[r2SCAN+rVV10, averaged at 300 K] HgBe2S3 (Fdd2): mean hole mass = 1.04 mₑ
[r²SCAN] Li2Pd13 (P-1, triclinic): bulk modulus = 152 GPa
[r²SCAN] antiperovskite Y3SnC (210): surface energy = 1.4 J/m²
[r²SCAN] Y3Ge7 (Cmmm, orthorhombic): density = 6.22 g/cm³, energy above competing phases = 89 meV/atom, cohesive energy = 4.48 eV/atom, states at Fermi level = 0.29 per eV per atom
[HSE06] Ruddlesden-Popper Ba2SnO4 (I4/mmm): calculated band gap = 4.5 eV
[PBEsol] AcMgGa2 (Pnma, orthorhombic): shear modulus = 37 GPa, Young's modulus = 93 GPa
[RPBE] Ni2Sn (11-20) (P63/mmc, hexagonal): adsorption energy of H by RPBE = -0.52 eV, adsorption energy of S by RPBE = -1.333 eV, adsorption energy of H less that of S by RPBE = 0.81 eV
[r²SCAN] Sc3Mg3Pt2 (P4/mmm, tetragonal): energy of formation = -0.7 eV per atom
[r²SCAN] Nd3IrSi2 (Pnma, orthorhombic) (remark: 4f moments left out): net moment = 0.0 μB per atom
[r²SCAN] MgHf2Ni9 (R-3m): bulk modulus = 178 GPa
[r²SCAN] Ca2HgN (10-11) (P63/mmc, hexagonal): surface energy = 0.6 J/m²
[r2SCANh] In2Si2O7 (C2/m, monoclinic): energy of formation = -2.5 eV per atom
[r²SCAN] Lu2Ge2O7 (C2/m): elongation of the equilibrium shape = 1.046, flatness of the equilibrium shape = 1.26, share of the equilibrium shape on its main form of face = 40 %, mean surface energy of the equilibrium shape = 1.18 J/m², formation energy of a 5 nm particle = -2.675 eV per atom, sphericity of the equilibrium shape = 0.90
[r²SCAN] CrTe8Se7O32 (P1, triclinic) (remark: the magnetic order is undecided): net moment = 0.0 μB per atom
[r²SCAN] Y6GaSi2 (Immm, orthorhombic): volume = 26 Å³ per atom
[r²SCAN] La3InTe6 (P21212, orthorhombic), neutral indium-site vacancy, In-rich chemical potentials: defect formation energy = 2.8 eV
[the study of a defect (r2SCAN+rVV10, against HSE06's band edges)] GeAs4Te7 (P-3m1, trigonal), germanium on the tellurium site: defect's formation energy in mid-gap, under the growth that favours it = 0.59 eV
[RPBE] CuSiAsTe (10-14) (R3m, rhombohedral): surface energy = 0.2 J/m²
[r2SCAN+rVV10] Bi4Te5S (Cm, monoclinic): shear modulus = 18 GPa, Young's modulus = 45 GPa
[r2SCAN+rVV10] HfGaGe (Cmcm), (010) surface: surface energy = 1.4 J/m²
[r²SCAN] Mg4CdTe5 (P3m1): electronic permittivity by r2SCAN = 5.37
[r²SCAN] Ca7Pt24GeO48 (Cmm2, orthorhombic), NSP calculation: energy of formation = -1.2 eV per atom
[HSE06] YInS3 (Pnma, orthorhombic): calculated least direct gap = 2.01 eV, calculated band gap with spin-orbit coupling = 1.95 eV
[r²SCAN] KBiO2 (C2/c): volume = 19 Å³ per atom [observed: volume 18.92 Å³/atom (diffraction)]
[r²SCAN] cristobalite-type BAsO4, neutral oxygen-site vacancy: change of the net moment by a vacancy = 0.00 μB
[revTPSS] TiTaSi (Fddd, orthorhombic): energy of formation = -0.7 eV per atom
[r2SCAN+rVV10] gamma-CuI (F-43m): density = 5.91 g/cm³, cohesive energy = 2.96 eV/atom [observed: density 5.6 g/cm³ (marshite, given as specific gravity), cohesive energy 123 kcal/mol]
[r²SCAN] MgSnAsP (I212121), (110) surface: surface energy = 0.7 J/m²
[r²SCAN] PbLu2O2 (001) (I4/mmm, tetragonal): surface energy = 1.3 J/m²
[HSE06] YSb3Se6 (P21/m, monoclinic): calculated band gap = 1.1 eV
[r²SCAN] Zn2Ge2AsP3 (C2): shear modulus = 52 GPa, Young's modulus = 129 GPa
[r2SCAN+rVV10] ScAuAl2 (010) (Cmcm, orthorhombic): surface energy = 1.6 J/m²